Simulation summary

Within r2SCAN+D3(BJ), BiSBr [P63mc, No. 186] (remark: without LO-TO splitting) is found to have an ω_max(Γ) of 264 cm-1. As measured, BiSBr (Pnma) has a highest zone-centre phonon of 287 cm⁻¹ (at room temperature, by Raman spectroscopy, on crystals). Within hybrid DFT (HSE06), ordered Ba0.25Ca0.75S [P4/mmm, No. 123] is found to have a computed band gap of 3.17 eV. Within DFT (PBEsol), Ta3Si4 [I4/mmm, No. 139] (remark: without LO-TO splitting) is found to have an ω_max(Γ) of 365 cm-1. Cu5AuIn2 [I4/mmm, No. 139] was studied in r2SCAN+SOC, where its density of states within about 0.2 eV of the Fermi energy equals 0.268 states/eV per atom.